We ran r2SCAN on hexagonal TiWS₂Te₂ (space group No. 187) (under uniaxial strain of +1% in the [11-20] direction) and found that its largest on-site spin moment is 0.102 Bohr magnetons. When rhombohedral MgCr₂SnO₆ (space group No. 146) is calculated with r2SCAN, the largest on-site spin moment is 2.602 Bohr magnetons. When cubic Ba₂RuZnO₆ (space group No. 225) (under uniaxial strain of -2% in the [111] direction) is calculated with HSE06 (remark: not the ground state; doubtful: the cells may be in different spin or electronic states, so their differences needn't come from the stated change), the largest on-site spin moment is 1.169 Bohr magnetons, the E_strain is -24.17 meV/atom and the uniaxial stress (tension positive) is -4.431 GPa. We ran TASK on rhombohedral Ba₂SrMn₂O₈ (space group No. 166) (biaxially strained by +1.5% in the (0001) plane) and found that its largest on-site spin moment is 1.890 Bohr magnetons. When orthorhombic LiFeF₄ (space group No. 65) (under uniaxial strain of +1.6% in the [100] direction) is calculated with PBEsol+SOC, the largest on-site spin moment is 4.072 Bohr magnetons and the highest atom-resolved orbital moment m_L in absolute value is 0.017 Bohr magnetons. When wurtzite MnTe (space group No. 186) is calculated with r2SCAN (remark: not the ground state), the largest on-site spin moment is 4.641 Bohr magnetons. When MnTe (NiAs type, P63/mmc) is measured, the ordered moment is 5 μB (for Mn). We ran MS-B86bl on triclinic Ba₂LaRuO₆ (space group No. 2) (16 GPa) (remark: not the ground state) and found that its largest on-site spin moment is 2.003 Bohr magnetons. When Ba2LaRuO6 (P-1) at ambient pressure is measured, the ordered moment is 1.96 μB (powder, for Ru, neutron diffraction). When cubic Mg₃NiO₄ (space group No. 221) (under uniaxial strain of -1.5% in the [110] direction) is calculated with r2SCAN+rVV10, the largest on-site spin moment is 1.566 Bohr magnetons, the E_strain is 2.133 meV/atom and the uniaxial stress (tension positive) is -5.044 GPa. We ran PBEsol on BaMnWO6 (space group P312) (+2% uniaxial strain along [11-20], other dimensions held) and found that its largest on-site spin moment is 2.539 Bohr magnetons, its E_strain is 3.640 meV/atom and its uniaxial stress (tension positive) is 4.068 GPa. We ran HSE06 on Ba2FeO3 (space group Immm) and found that its largest on-site spin moment is 3.557 Bohr magnetons. When orthorhombic YMoO₃ (space group No. 62) (under uniaxial strain of +1.2% in the [001] direction) is calculated with r2SCAN+D3(BJ)-ATM (remark: not the ground state), the largest on-site spin moment is 1.905 Bohr magnetons. When tetragonal Cu₂CoBr₄ (space group No. 121) is calculated with HSE06, the largest on-site spin moment is 2.651 Bohr magnetons. We ran LDA on triclinic MnPtSe₄ (space group No. 2) and found that its largest on-site spin moment is 3.077 Bohr magnetons. We ran HSEsol on triclinic Sr₂IrBiO₆ (space group No. 2) (cell parameters taken from Ba₂IrBiO₆) and found that its largest on-site spin moment is 1.038 Bohr magnetons. We ran HSE06 on BaAg2VS4 (space group I222) and found that its largest on-site spin moment is 0.991 Bohr magnetons. We ran HISS on tetragonal NaTbO₂ (space group No. 141) and found that its largest on-site spin moment is 5.903 Bohr magnetons.